DFT results

## CsCu2Cl3 [Cmcm], on the lattice of CsCu2Br3
DFT (PBEsol) results
calculated Eg: 1.8 eV
lab value: CsCu2Cl3 (Cmcm): optical gap 4.33 eV (film, 90 K, optical absorption)

## Ni2FeMnP2 [No. 31], +2% biaxial strain parallel to (001), zero out-of-plane strain
DFT (PBEsol) results
electronic density of states near the Fermi level (within about 0.4 eV): 0.704 states/eV per atom
spin polarization near the Fermi level: -48.72 %
maximum site-projected spin moment: 1.970 Bohr magnetons
ΔE vs. the undeformed cell: 10.90 meV/atom
mean in-plane normal stress in the tension-positive convention: 8.163 GPa

## AlN [F-43m], +1% biaxial strain in the (111) plane
MACE-MPA-0+D3(BJ) (machine-learned potential) results
lowest zone-centre optic mode frequency (negative when imaginary): 617.7 1/cm

## CuScOTe [No. 25], +1% equibiaxial strain in (001)
SevenNet-l3i5 (machine-learned potential) results
ΔE vs. the undeformed cell: 1.864 meV/atom
mean in-plane normal stress in the tension-positive convention: 1.602 GPa

## PdAgCuBi [P3m1]
DFT (PBE) results
remark: doubtful
mean magnitude of the group velocity on the Fermi surface: 7.502 10⁵ m/s

## Fe3LaSi2 [No. 191], +2.4% biaxial strain parallel to (0001), zero out-of-plane strain
DFT (PBE) results
total magnetic moment per atom: 0.0 μB/atom

## CuVI2F [No. 10]
LAK results
total magnetic moment per atom: 0.6 μB/atom

## dipalladium silicide [No. 58], at 10 GPa
DFT (r2SCAN) results
calculated Eg: 0.0 eV
lab value: Pd2Si (P-62m) at ambient pressure: band gap 0 eV (a metal, no gap)